Computed values

trigonal ordered AlP0.5As0.5 (space group P3m1), (11-20) biaxial strain, ε = -4.5%
functional: SevenNet-0 (machine-learned potential)
ΔE vs. the undeformed cell: 36.02 meV atom⁻¹
average in-plane stress (tensile positive): -5.646 GPa

orthorhombic PdNiSi2 (space group Pmn21), +3.6% [001]/[100] shear strain
functional: DFT (PBE)
D(E) averaged from about 0.2 eV below to about 0.2 eV above E_F: 0.313 states/eV per atom
ΔE vs. the undeformed cell: 4.881 meV atom⁻¹
shearing stress (τ): 3.169 GPa

CeRhCd2In3 (space group P-4m2)
functional: PET-OMat-S (machine-learned potential)
elastic tensor component C44: 40.48 GPa

trigonal ordered BiTe0.5Se0.5 (space group P3m1), (0001) biaxial strain, ε = +0.75%
functional: PBE+D3(BJ)
ΔE vs. the undeformed cell: 0.672 meV atom⁻¹
average in-plane stress (tensile positive): 0.516 GPa

trigonal WPtTe4 (space group P-3m1)
functional: PET-OMat-S (machine-learned potential)
remark: doubtful: it relaxed to a cell whose proportions differ from the given one's by over 8%; without LO-TO splitting
highest optical phonon frequency at Γ: 198 cm^-1

cubic Cs2HgSe (space group Fm-3m), at the lattice parameters of Cs2HgTe
functional: DFT (PBEsol)
polycrystalline longitudinal sound velocity: 1.727 km s⁻¹
shear sound speed (polycrystalline): 1.022 km s⁻¹
elastic Debye temperature θ_D: 96.48 K

orthorhombic Fe3Pt2Ni3 (space group Pmmm)
functional: PET-OMat-S (machine-learned potential)
volume per atom: 12.5 A^3/atom

trigonal BiLuO3 (space group P3m1)
functional: PBE+D3
hole eff. mass (directional harmonic avg.): 0.460 m_0
modulus of rigidity (Hill average): 25.69 GPa
isotropic Young's modulus in the Voigt–Reuss–Hill (VRH) scheme: 72.28 GPa
elastic tensor component C11: 185.3 GPa
elastic tensor component C12: 132.2 GPa

cubic Re2CoGa (space group Fm-3m)
functional: DFT (PBE)
remark: doubtful: it includes the strain energy of another functional's geometry
formation energy per atom: 0.32 eV/atom

monoclinic ordered Ga0.5Al0.5N (space group Cm), (010) biaxial strain, ε = -2%
functional: DFT (PBE)
volume per atom: 10.9 A^3/atom

orthorhombic Nb2TiVO8 (space group Cmm2)
functional: DFT (r2SCAN)
formation energy per atom: -2.95 eV/atom

δ1-molybdenum mononitride, under biaxial strain of +2.4% in the (0001) plane, other dimensions fixed
functional: DFT (PBEsol)
calculated E_g: 0.00 eV
experimental value: unstrained MoN (P63mc): band gap = 0 eV (a metal, no gap)

lautite (CuAsS) (space group Pnma), (001) biaxial strain, ε = +2.25%
functional: MACE-MPA-0 (machine-learned potential)
volume per atom: 20.4 A^3/atom
experimental value: unstrained CuAsS (Pnma): volume = 19.35 Å³/atom (298 K, diffraction)

antiperovskite Co3ZnC
functional: DFT (r2SCAN)
net spin moment: 0.92 μ_B/atom

Hf2GeSiO8 (space group I-4), +3% uniaxial strain along [100]
functional: DFT (PBEsol)
volume per atom: 10.1 A^3/atom

CuAu-ordered In0.5Ga0.5Sb, under biaxial strain of +2% in the (001) plane, other dimensions fixed
functional: DFT-LDA
calculated E_g: 0.00 eV
experimental value: unstrained In0.5Ga0.5Sb (alloy, F-43m): band gap = 0.43 eV

ilmenite-type sodium niobate (space group R-3)
functional: DFT (PBE)
volume per atom: 13.3 A^3/atom
experimental value: volume = 12.83 Å³/atom (diffraction)

tetragonal lead zirconate (space group P4mm), at the lattice parameters of PbTiO3
functional: DFT-LDA
electron effective mass m*: 0.27 m_0

CrCl2 (space group Pnn2), -1.6% biaxial strain in the (001) plane
functional: DFT (PBEsol)
lattice parameter along the a axis: 5.849 Å
unit cell dimension b: 6.349 Å
unit cell dimension c: 3.387 Å
mass density: 3.245 g/cc
average nearest-neighbor distance: 2.340 Å
shortest center-to-vertex distance in the Cl coordination polyhedron: 2.340 Å
experimental value: unstrained CrCl2 (Pnnm): density = 2.88 g/cm³ (298 K)

cubic PbFCl (space group F-43m)
functional: DFT-LDA
lowest optical phonon frequency at Γ (imaginary shown as negative): 51.81 cm^-1
direction-averaged optical dielectric constant: 4.224
isotropically averaged refractive index n(λ → ∞): 2.055
optical birefringence (extraordinary minus ordinary): 0.000
experimental value: PbFCl (matlockite, P4/nmm): refractive index = 2.1 (at 589 nm)

tetragonal ordered Hf0.75Zr0.25S2 (space group P-4m2)
functional: DFT (PBE)
remark: doubtful
electron effective mass m*: 0.50 m_0

C1b MnPtSb
functional: AM05
D(E) averaged from about 0.2 eV below to about 0.2 eV above E_F: 0.266 states/eV per atom
Fermi-surface average of v_F: 7.813 10⁵ m/s
degree of spin polarisation around E_F: 83.77 %
maximum local spin moment: 3.768 Bohr magnetons
experimental value: ordered moment = 4.02 μB (for Mn, XMCD sum rules)

monoclinic ordered Mo0.5W0.5S1.5Se0.5 (space group Pm)
functional: rVV10
calculated E_g: 0.80 eV

orthorhombic Sc2YN3 (space group Immm)
functional: DFT (PBEsol)
remark: doubtful: it includes the strain energy of another functional's geometry
formation energy per atom: -1.97 eV/atom

trigonal VMoC (space group P3m1), (11-20) biaxial strain, ε = -0.5%
functional: optB88-vdW
D(E) averaged from about 0.2 eV below to about 0.2 eV above E_F: 0.496 states/eV per atom
Fermi-surface average of v_F: 4.513 10⁵ m/s

tetragonal ordered Mg0.2Zn0.8O (space group I-4m2), under biaxial strain of +3% in the (110) plane, other dimensions fixed
functional: DFT (PBEsol)
average nearest-neighbor distance: 2.012 Å
shortest center-to-vertex distance in the O coordination polyhedron: 2.009 Å
maximum first-shell bond length around oxygen: 2.019 Å

cubic Zr3Mg (space group Pm-3m)
functional: DFT (r2SCAN)
calculated E_g: 0.00 eV

tetragonal Co4NiSi10 (space group I4/m), (001) biaxial strain, ε = -1.5%
functional: DFT (PBEsol)
calculated E_g: 0.00 eV

hexagonal MoVS2Se2 (space group P-6m2), under biaxial strain of +1.5% in the (0001) plane, other dimensions fixed
functional: PBE+D3(BJ)
average nearest-neighbor distance: 2.451 Å
shortest center-to-vertex distance in the Mo coordination polyhedron: 2.523 Å
maximum first-shell bond length around molybdenum: 2.523 Å

rhombohedral hafnium silicate (space group R-3m)
functional: DFT (PBE)
lattice parameter along the a axis: 5.844 Å
unit cell dimension c: 28.39 Å
mass density: 3.211 g/cc
average nearest-neighbor distance: 1.706 Å
shortest center-to-vertex distance in the O coordination polyhedron: 1.622 Å
maximum first-shell bond length around oxygen: 1.943 Å
experimental value: HfSiO4 (hafnon, zircon type, I41/amd): density = 7 g/cm³

orthorhombic WSn3S8 (space group Imm2)
functional: PBE+D3(BJ)
formation energy per atom: -0.32 eV/atom

orthorhombic NbWO4 (space group Cmmm), uniaxial strain ε = -0.8% along [010]
functional: DFT (PBEsol)
D(E) averaged from about 0.2 eV below to about 0.2 eV above E_F: 0.485 states/eV per atom
ΔE vs. the undeformed cell: 1.345 meV atom⁻¹
σ_uniaxial (tensile > 0): -4.275 GPa